Calculated properties

A nanosheet of trigonal Mo1 O8 Te1 Zr1 in P3m1, no. 156 (1-layer-thick film) was studied in HSE06@PBE (remark: doubtful), where its ionization potential equals 10.38 eV. A nanosheet of hexagonal Mo1 S1 Se1 in P6<sub>3</sub>mc, no. 186 (2-layer slab) was studied in PBE+D3(BJ), where its energy of cleavage equals 0.61 J/m². rhombohedral As3 Ga2 In3 P2(11-20) surface in R3m, no. 160 (t<sub>film</sub> = 6.2 Å) was studied in DFT (r2SCAN), where its average nearest-neighbor distance equals 2.476 Å, its slab thickness between the outermost nuclei equals 4.890 Å and its shortest interatomic distance equals 2.312 Å. A nanosheet of rhombohedral Bi1 Ge1 Sb1 Te4 in R3m, no. 160 (1-layer-thick film) was studied in DFT (LDA), where its formation energy equals -0.07 eV per atom. Sr2SnSbP2 in P4mm was studied in PBE+D3(BJ), where its V/N equals 28.3 A^3/atom. Within SevenNet-0 (machine-learned potential), Mo substituting for Hf in Hf2Zr2C3N in R-3m (1 in 8) is found to have a substitutional energy of 2.94 eV. A nanosheet of monoclinic In2 Se1 Te1 in C2/m, no. 12 (1-layer-thick film) was studied in rev-vdW-DF2, where its formation energy equals -0.24 eV per atom. tetragonal Pt3 W1 in I4/mmm, no. 139 was studied in DFT-PBEsol, where its density of states within about 0.2 eV of the Fermi energy equals 0.719 states/eV per atom and its average v<sub>F</sub> equals 4.112 10⁵ m/s. In experiments on Co (phase not stated), the ordered moment is 1.71 μB (for Co, spin moment, 3d plus 4s, neutron diffraction). Within DFT-PBEsol, dhcp Co in P63/mmc is found to have a density of states within about 0.2 eV of the Fermi energy of 0.885 states/eV per atom, an average v<sub>F</sub> of 3.274 10⁵ m/s, a spin polarization ratio near the Fermi energy of -63.51 % and a largest local spin magnetic moment μ<sub>spin</sub> of 1.679 Bohr magnetons. Within DFT-PBE, a neutral O interstitial in Ge2Si in Pm (24-atom cell) is found to have a maximum change in position of a host atom of 0.455 Å. Within r2SCAN+D3(BJ), the neutral Ge vacancy (V<sub>Ge</sub>) in tetragonal C1 Ge2 O2 in I-4m2, no. 119 (25-atom simulation cell, with respect to the elemental phases) (remark: doubtful: it includes the strain energy of another functional's geometry) is found to have a formation energy E<sub>f</sub> of 8.33 eV. Within r2SCAN+D3(BJ), a nanosheet of monoclinic Br3 Ir1 in C2/m, no. 12 (1-layer-thick film) is found to have an E<sub>vac</sub> − E<sub>CBM</sub> of 3.90 eV. Within HSE06@PBE, orthorhombic Al2 In1 P3(100) surface in Imm2, no. 44 (t<sub>film</sub> = 8.0 Å) is found to have an ionization potential of 6.08 eV. orthorhombic In2 S1 Se1 in Pmn2<sub>1</sub>, no. 31 was studied in PET-OMat-S (machine-learned potential) (remark: doubtful: it relaxed to a cell whose proportions differ from the given one's by over 8%), where its lowest Γ-point phonon frequency excluding acoustic modes (imaginary reported as negative) equals 36.04 cm⁻¹. A neutral Zn vacancy in MgCd2ZnO4 in Amm2 (32-atom cell) was studied in DFT-PBEsol, where its mean radial displacement of the defect's first coordination shell (positive outward) equals 0.351 Å and its maximum change in position of a host atom equals 0.441 Å. Within revPBE, rhombohedral Al1 Cu1(10-10) surface in R-3m, no. 166 (t<sub>film</sub> = 4.8 Å) is found to have a density of states within about 0.2 eV of the Fermi energy of 0.462 states/eV per atom. As measured, LaAs (Fm-3m) has a volume of 28.72 Å³/atom (diffraction). Within MACE-MPA-0 (machine-learned potential), rock-salt LaAs in Fm-3m is found to have a V/N of 29.8 A^3/atom. In the lab, Nb1 O1 (Pm-3m) shows a = 4.21 Å (vacancy-ordered rocksalt (Nb3O3)). cubic Nb1 O1 in Pm-3m, no. 221 was studied in DFT-PBEsol, where its a-axis lattice constant equals 4.191 Å. Within DFT-PBE, orthorhombic Al1 Ni1(001) surface in Pmmn, no. 59 (t<sub>film</sub> = 5.1 Å) is found to have a surface energy σ of 1.17 J/m². Within DFT-PBEsol, orthorhombic B3 Co1 Mo3 in Cmcm, no. 63 is found to have an a-axis lattice constant of 3.141 Å, a cell length b of 8.387 Å, a length of lattice vector c of 10.69 Å, a mass per unit volume of 8.946 g/cc, an average nearest-neighbor distance of 2.085 Å and a mean interatomic distance between cobalt and its 4 nearest neighbouring atoms of 2.045 Å. Within DFT (r2SCAN), trigonal B1 In1 N1 P1(11-20) surface in P3m1, no. 156 (t<sub>film</sub> = 8.4 Å) is found to have an E<sub>vac</sub> − E<sub>CBM</sub> of 4.21 eV. Within DFT-PBEsol, the neutral Cd vacancy (V<sub>Cd</sub>) (site 5 of 5) in monoclinic Cd5 S1 Se5 Zn1 in Pm, no. 6 (24-atom simulation cell, with respect to the elemental phases) (remark: doubtful: the cell isn't fully relaxed) is found to have a formation energy E<sub>f</sub> of 3.17 eV. hexagonal Ba1 Bi1 Li1(11-20) surface in P-6m2, no. 187 (t<sub>film</sub> = 12.1 Å) was studied in DFT (r2SCAN), where its calculated direct band gap equals 0.323 eV. Within PBE+D2, a sheet of NbS2 in P-3m1 (1 layer) (remark: doubtful: it includes the strain energy of another functional's geometry) is found to have a formation energy of -1.00 eV per atom.